With r²SCAN, we obtain for LaAlWO6 [P312] a single-crystal elastic constant C11 of 286 GPa, a single-crystal elastic constant C12 of 131 GPa, a single-crystal elastic constant C13 of 97.8 GPa, a single-crystal elastic constant C33 of 192 GPa, a single-crystal elastic constant C44 of 53.6 GPa and a single-crystal elastic constant C15 of -30.0 GPa.
With r²SCAN, we obtain for α-BO7PZn3 a single-crystal elastic constant C11 of 192 GPa, a single-crystal elastic constant C12 of 60.1 GPa, a single-crystal elastic constant C13 of 87.9 GPa, a single-crystal elastic constant C22 of 169 GPa, a single-crystal elastic constant C23 of 57.8 GPa and a single-crystal elastic constant C33 of 166 GPa.
With r²SCAN+rVV10 and r²SCAN, we obtain for Cd2GeSiAs4 [I-4] a single-crystal elastic constant C16 of 0.4 GPa.
Calculations on crawfordite (CNa3O7PSr) with r²SCAN yield a single-crystal elastic constant C11 of 109 GPa, a single-crystal elastic constant C12 of 26.6 GPa, a single-crystal elastic constant C13 of 38.3 GPa, a single-crystal elastic constant C22 of 99.6 GPa, a single-crystal elastic constant C23 of 32.0 GPa and a single-crystal elastic constant C33 of 104 GPa.
Calculations on ordered Hg0.5Cd0.5S [Pmn21] with r²SCAN+rVV10 and r²SCAN yield a single-crystal elastic constant C44 of 12.1 GPa, a single-crystal elastic constant C55 of 12.5 GPa and a single-crystal elastic constant C66 of 13.6 GPa.
With r²SCAN and HSE06, we obtain for AlCr4NiS8 [F-43m] a single-crystal elastic constant C11 of 156 GPa, a single-crystal elastic constant C12 of 65.0 GPa and a single-crystal elastic constant C44 of 52.1 GPa.
With r²SCAN, we obtain for HSeY [P-6m2] a single-crystal elastic constant C11 of 179 GPa, a single-crystal elastic constant C12 of 50.4 GPa, a single-crystal elastic constant C13 of 34.5 GPa, a single-crystal elastic constant C33 of 190 GPa and a single-crystal elastic constant C44 of 64.7 GPa.
With r²SCAN+U+rVV10 and HSE06, we obtain for nchwaningite (Mn2SiO3(OH)2·H2O) a single-crystal elastic constant C11 of 139 GPa, a single-crystal elastic constant C12 of 49.2 GPa, a single-crystal elastic constant C13 of 69.7 GPa, a single-crystal elastic constant C22 of 119 GPa, a single-crystal elastic constant C23 of 45.1 GPa and a single-crystal elastic constant C33 of 169 GPa.
With r²SCAN+rVV10 and r²SCAN, we obtain for Ge2La6MgSe14 [P3] a single-crystal elastic constant C11 of 93.8 GPa, a single-crystal elastic constant C12 of 34.7 GPa, a single-crystal elastic constant C13 of 42.4 GPa, a single-crystal elastic constant C33 of 89.6 GPa, a single-crystal elastic constant C44 of 34.0 GPa and a single-crystal elastic constant C14 of -1.4 GPa.
Calculations on Ag2S3SnTeZn [Cm] with r²SCAN+rVV10 and r²SCAN yield a single-crystal elastic constant C44 of 21.6 GPa, a single-crystal elastic constant C55 of 17.4 GPa, a single-crystal elastic constant C66 of 7.2 GPa, a single-crystal elastic constant C15 of -0.6 GPa, a single-crystal elastic constant C25 of -1.2 GPa and a single-crystal elastic constant C35 of -0.3 GPa.
With r²SCAN, we obtain for CaLaGa3OS6 [P21] a single-crystal elastic constant C11 of 110 GPa, a single-crystal elastic constant C12 of 33.0 GPa, a single-crystal elastic constant C13 of 32.3 GPa, a single-crystal elastic constant C22 of 109 GPa, a single-crystal elastic constant C23 of 48.0 GPa and a single-crystal elastic constant C33 of 107 GPa.
With r²SCAN+rVV10 and r²SCAN, we obtain for C12H6N4O2Zn [Pc] a single-crystal elastic constant C46 of -11.3 GPa.
With r²SCAN, we obtain for AlIn2N3 [Cmc21] a single-crystal elastic constant C44 of 71.9 GPa, a single-crystal elastic constant C55 of 69.9 GPa and a single-crystal elastic constant C66 of 76.9 GPa.
Calculations on SrZnOSe [P63mc] with r²SCAN yield a single-crystal elastic constant C11 of 114 GPa, a single-crystal elastic constant C12 of 51.2 GPa, a single-crystal elastic constant C13 of 38.9 GPa, a single-crystal elastic constant C33 of 86.9 GPa and a single-crystal elastic constant C44 of 30.9 GPa.
With r²SCAN+U and HSE06, we obtain for O4WY [C2] a single-crystal elastic constant C11 of 296 GPa, a single-crystal elastic constant C12 of 100 GPa, a single-crystal elastic constant C13 of 136 GPa, a single-crystal elastic constant C22 of 240 GPa, a single-crystal elastic constant C23 of 103 GPa and a single-crystal elastic constant C33 of 277 GPa.
With r²SCAN+rVV10 and r²SCAN, we obtain for AgGa4InTe8 [C2] a single-crystal elastic constant C44 of 26.4 GPa, a single-crystal elastic constant C55 of 13.3 GPa, a single-crystal elastic constant C66 of 26.7 GPa, a single-crystal elastic constant C15 of 0.4 GPa, a single-crystal elastic constant C25 of 0.1 GPa and a single-crystal elastic constant C35 of -0.4 GPa.
Calculations on YMn3(BO3)4 [R3] with r²SCAN+U and HSE06 yield a single-crystal elastic constant C15 of 2.8 GPa.
With r²SCAN, we obtain for AlPd2SbZr2 [I-42d] a single-crystal elastic constant C11 of 196 GPa, a single-crystal elastic constant C12 of 96.4 GPa, a single-crystal elastic constant C13 of 94.7 GPa, a single-crystal elastic constant C33 of 192 GPa, a single-crystal elastic constant C44 of 68.0 GPa and a single-crystal elastic constant C66 of 67.4 GPa.
Calculations on kesterite Ag2Se4SiZn with r²SCAN yield a single-crystal elastic constant C16 of -0.2 GPa.
With r²SCAN+rVV10 and r²SCAN, we obtain for AgInSnTe4 [I-4] a single-crystal elastic constant C11 of 40.9 GPa, a single-crystal elastic constant C12 of 22.6 GPa, a single-crystal elastic constant C13 of 23.9 GPa, a single-crystal elastic constant C33 of 42.1 GPa, a single-crystal elastic constant C44 of 20.6 GPa and a single-crystal elastic constant C66 of 21.6 GPa.
With r²SCAN, we obtain for ordered PtSe0.5S0.5 [P-4m2] a single-crystal elastic constant C11 of 190 GPa, a single-crystal elastic constant C12 of 53.1 GPa, a single-crystal elastic constant C13 of 117 GPa, a single-crystal elastic constant C33 of 295 GPa, a single-crystal elastic constant C44 of 22.4 GPa and a single-crystal elastic constant C66 of 9.6 GPa.
With r²SCAN, we obtain for AgBHg2S4 [Pmn21] a single-crystal elastic constant C11 of 91.0 GPa, a single-crystal elastic constant C12 of 52.7 GPa, a single-crystal elastic constant C13 of 48.3 GPa, a single-crystal elastic constant C22 of 97.3 GPa, a single-crystal elastic constant C23 of 51.4 GPa and a single-crystal elastic constant C33 of 117 GPa.
Calculations on CuAlGeS4 [I-4] with r²SCAN yield a single-crystal elastic constant C16 of 0.4 GPa.
With r²SCAN, we obtain for ZnBeSe2 [Pmc21] a single-crystal elastic constant C44 of 34.4 GPa, a single-crystal elastic constant C55 of 33.5 GPa and a single-crystal elastic constant C66 of 38.2 GPa.
With r²SCAN, we obtain for Bi2O3 [P-421c] a single-crystal elastic constant C11 of 73.2 GPa, a single-crystal elastic constant C12 of 18.8 GPa, a single-crystal elastic constant C13 of 13.8 GPa, a single-crystal elastic constant C33 of 74.9 GPa, a single-crystal elastic constant C44 of 30.9 GPa and a single-crystal elastic constant C66 of 30.8 GPa.
Calculations on GeSe4Sr3 [Pmm2] with r²SCAN+rVV10 and r²SCAN yield a single-crystal elastic constant C44 of 15.5 GPa, a single-crystal elastic constant C55 of 43.7 GPa and a single-crystal elastic constant C66 of 18.9 GPa.
With r²SCAN, we obtain for In4N12P6S [Cm] a single-crystal elastic constant C46 of 1.6 GPa.
Calculations on Ag2InBS4 [I-4] with r²SCAN yield a single-crystal elastic constant C11 of 96.5 GPa, a single-crystal elastic constant C12 of 63.2 GPa, a single-crystal elastic constant C13 of 65.0 GPa, a single-crystal elastic constant C33 of 89.8 GPa, a single-crystal elastic constant C44 of 16.0 GPa and a single-crystal elastic constant C66 of 27.7 GPa.
Calculations on F4MgSr [Cmc21] with r²SCAN yield a single-crystal elastic constant C44 of 19.8 GPa, a single-crystal elastic constant C55 of 58.8 GPa and a single-crystal elastic constant C66 of 34.7 GPa.
Calculations on BeCe3CrS7 [P63] with r²SCAN+U and PBEsol+U yield a single-crystal elastic constant C11 of 104 GPa, a single-crystal elastic constant C12 of 30.8 GPa, a single-crystal elastic constant C13 of 39.4 GPa, a single-crystal elastic constant C33 of 83.8 GPa and a single-crystal elastic constant C44 of 36.7 GPa.
Calculations on ZnBeTe2 [Pmc21] with r²SCAN+rVV10 and r²SCAN yield a single-crystal elastic constant C44 of 26.8 GPa, a single-crystal elastic constant C55 of 26.3 GPa and a single-crystal elastic constant C66 of 31.3 GPa.
With r²SCAN, we obtain for BN [F-43m] a single-crystal elastic constant C11 of 824 GPa, a single-crystal elastic constant C12 of 177 GPa and a single-crystal elastic constant C44 of 468 GPa. Experiment gives it a C11 of 820 GPa, a C12 of 190 GPa (cubic (c-BN)) and a C44 of 480 GPa.